Computed values

formula, symmetry, case, functional, remark, result, experiment
InS, Pnnm, -, "HSE06 with spin-orbit coupling where it matters, at 300 K", -, HSE06 hole DOS mass 1.00 m0, -
Mg6B2N, P-6m2, -, "phonons alone in r2SCAN, at 300 K", -, electronic mean free path ℓ at room temperature calculated with r²SCAN 14.8 nm, -
tetragonal YMnTe₄, P4/nmm, -, r2SCAN+rVV10, -, maximum local moment m_max 4.18 μ_B; μ_0M_s 0.00 T; absolute value of the spin polarization at E_F 0.00 %; energy of the lowest non-ferromagnetic order relative to the ferromagnetic state -396 meV per magnetic atom, -
stannite-type Cu₂ZnGeSe₄, -, -, r²SCAN, -, cutoff MFP giving half of the total lattice thermal conductivity at room temperature by the BTE with the r2SCAN meta-GGA 172.7 nm; 4ph scattering rate Γ_4ph normalised by the total rate for heat-carrying modes at room temperature (BTE with r2SCAN force constants) 14.4 %, -
orthorhombic BePtS, Pca2₁, -, HSE06, -, calculated energy band gap 0.3 eV, -
4H-Ge, P63/mmc, -, r²SCAN, -, theoretical density 5.27 g/cc; signed distance to the hull of all other phases (positive above) 7 meV/atom; cohesive energy E_c 3.87 eV atom⁻¹, "Ge (Fd-3m): cohesive energy = 3.9 eV per atom (sublimation energy); Ge (diamond structure, Fd-3m): density = 5.4 g/cm³"
ScAlTeO6, P42nm, -, HSEsol, -, calculated E_g^dir 4.58 eV; calculated band gap in the presence of spin-orbit coupling 4.58 eV; theoretical density 5.23 g/cc; signed distance to the hull of all other phases (positive above) 47 meV/atom, -
tetragonal NbV₃O, P4/mmm, -, PBEsol, -, total magnetic moment per atom 0.0 Bohr magnetons per atom, -
triclinic BiNOF₆, P1̄, ISPIN = 1, r2SCAN+rVV10, -, calculated energy band gap 3.3 eV, -
orthorhombic YZr₄N₆, Cmcm, (154) slab, r²SCAN, -, surface energy 1.9 J/m^2, -
monoclinic HfTe₂O₈, P2₁, "wavelength: 266, thickness: 1200, diameter: 40, bias: 3, gap: HSE06, bands: semilocal", AMSET (on r2SCAN's bands), -, electron drift mobility in the photodiode 58.4 cm²/Vs; μ_h (photodiode) 4.2 cm²/Vs, -
cubic LiHf₃N₄, Pm3̄m, (110) slab, r²SCAN, -, work function 2.8 eV, -
monoclinic Dy₆WO₁₂, P2₁/c, -, r²SCAN, -, shear modulus μ 68 GPa; E 178 GPa, -
hexagonal Pt₃Bi₂Sb, P6₃/mmc, -, r2SCAN+rVV10, -, total magnetic moment per atom 0.0 Bohr magnetons per atom, -
triclinic MoO(SO₄), P1̄, -, Boltzmann equation in the hybrid HSE06, without scattering by spins, ratio of the largest to the smallest principal lattice thermal conductivity at room temperature calculated with the HSE06 hybrid functional 3.2; HSE06 lattice thermal conductivity along the least conductive direction at room temperature 1.77 W m-1 K-1; orientationally averaged κ_ph at room temperature from the BTE with HSE06 force constants 3.86 W m-1 K-1, -
triclinic Cr₈O₂₁, P1̄, -, r2SCAN+U, -, theoretical density 3.08 g/cc; signed distance to the hull of all other phases (positive above) 38 meV/atom, -
α-SnS, -, -, r²SCAN, -, cell volume per atom 26 Å³/atom, volume = 24.54 Å³/atom (diffraction)
trigonal CsBe₂I₅, P31m, -, r²SCAN, -, cell volume per atom 38 Å³/atom, -
Ga3AlTeSe3, P3m1, -, r2SCAN+D4, -, signed distance to the hull of all other phases (positive above) 43 meV/atom, -
tetragonal Zr₄N₃, P4/mmm, -, r²SCAN, -, ω_log (r2SCAN) 20.3 meV; defect-free London length λ_L with the r2SCAN functional 74 nm; clean-limit coherence length 13 nm; relative width of the superconducting gap distribution on the Fermi surface (r2SCAN functional) 64 %; r2SCAN-calculated λ × mean-squared phonon energy 1001 meV², -
orthorhombic SiTeS, I2₁2₁2₁, (110) slab, r2SCAN+rVV10, -, surface energy 0.6 J/m^2, -
trigonal LiAlP₂S₆, P3̄1c, -, r²SCAN, -, smallest direct gap of the r2SCAN band structure underlying the model 3.08 eV, -
tetragonal Ta₂VO₆, P4₂/mnm, -, HSE06, -, maximum local moment m_max 2.18 μ_B; μ_0M_s 0.00 T; energy of the lowest non-ferromagnetic order relative to the ferromagnetic state -7 meV per magnetic atom, -
tetragonal Rb₂ZnGaAs₂Br, I4̄m2, -, HSE06, -, calculated energy band gap 0.3 eV, -